DFT results

Crystal; Space group; Case; observed; Functional; Remark; Result
trigonal CaInVF₆; P312; -; -; HSE06 hybrid DFT; -; formation energy -3.22 eV per atom
trigonal RbCrSe₂O₈; P3̄; in the RbCrS₂O₈ lattice; -; LDA+U; -; largest spin moment on one atom 2.801 μB
SrNiS2O; Cmcm; -; -; r2SCAN meta-GGA; -; formation energy -1.30 eV per atom
tetragonal VMn₂Si; P4/mmm; -; -; SevenNet-0 (machine-learned potential); -; formation energy -0.44 eV per atom
cubic PuAl₃; Pm3̄m; -; -; LDA (VWN); "not the ground state; doubtful"; "density of states within about 0.2 eV of the Fermi level 1.974 states/eV per atom; spin polarisation near the Fermi level 72.18 %; largest spin moment on one atom 4.658 μB"
tetragonal V₃Ag₂; I4/mmm; in the Ti₃Ag₂ lattice; -; DFT (PBEsol); -; bulk modulus 70 GPa
W2NbAl5; I4/mmm; on the lattice of Ti2NbAl5; -; HSE06 hybrid DFT; -; density of states within about 0.2 eV of the Fermi level 0.388 states/eV per atom
orthorhombic ScIn₃AlN₅; Imm2; +3% (001) biaxial strain; -; HSE06 hybrid DFT; -; computed band gap 1.57 eV
KGaOS; Pmm2; -; -; DFT-LDA; -; lowest optical phonon at the zone centre (negative if imaginary) 64.71 cm⁻¹
hexagonal SrPdCu₄; P6̄m2; -1.5% (0001) biaxial strain; -; r2SCAN meta-GGA; -; volume 16.0 Å³ per atom
CuGeSiP3; Cm; Cm order with 57% unlike pairs; -; DFT-LDA; doubtful: it includes the strain energy of another functional's geometry; formation energy -0.12 eV per atom
CsKSe; P4/nmm; -; -; DFT (PBEsol); -; bulk modulus 16 GPa
monoclinic TiMn₂Te₆; C2/m; -; -; DFT-LDA; -; "density of states within about 0.2 eV of the Fermi level 0.602 states/eV per atom; spin polarisation near the Fermi level -46.13 %; largest spin moment on one atom 2.655 μB"
triclinic C₈H₉ClN₂O₃; P1̄; -; -; r²SCAN+D4; -; formation energy -0.40 eV per atom
monoclinic Sc₄Te₃S₄; C2/m; -; -; HSE06 hybrid DFT; -; computed band gap 1.60 eV
AgRuNi2C; P4/mmm; on the lattice of MgRuNi2C; -; MACE-MPA-0 (machine-learned potential); -; "shear modulus (Hill average) 73.07 GPa; Young's modulus (Hill average) 195.8 GPa; elastic constant C11 313.6 GPa; elastic constant C12 162.0 GPa; elastic constant C13 126.2 GPa; elastic constant C33 376.9 GPa"
BiO2; I41/amd; -; BiO2 (P21/m): volume = 23.80 Å³/atom (298 K, diffraction); DFT (PBEsol); -; volume 17.6 Å³ per atom
Cu2Al5; I4/mmm; -; -; SevenNet-0 (machine-learned potential); doubtful: it relaxed to a cell whose proportions differ from the given one's by over 8%; volume 15.0 Å³ per atom
monoclinic Sr₂BiAsO₂Te₃; Cm; -; -; HSE06 hybrid DFT; -; mean distance from the As site to its first shell of neighbours 1.763 Å
Ta2WSiC4; P3m1; +1.5% biaxial strain in the (0001) plane; -; HSE06 hybrid DFT; -; density of states within about 0.2 eV of the Fermi level 0.379 states/eV per atom
tetragonal CaRuO₄; I4₁/amd; -3% (001) biaxial strain; -; vdW-DF2; -; largest spin moment on one atom 0.967 μB
rhombohedral ordered Ge₀.₈Si₀.₂C; R3m; at 8 GPa; -; r²SCAN+rVV10; -; computed band gap 0.00 eV
orthorhombic Sr₃SnF₂; Cmcm; at 1 GPa; -; GW (G0W0@PBEsol); -; "onset of strong absorption (10 per μm) 1.775 eV; reflectance at 589 nm 47.79 %; refractive index at 589 nm 3.883; extinction coefficient at 589 nm 2.430; refractive index at 193 nm 0.900; extinction coefficient at 193 nm 1.092"
tetragonal Rh₈CuNi; P4/mmm; at 4 GPa; -; DFT-LDA; -; computed band gap 0.00 eV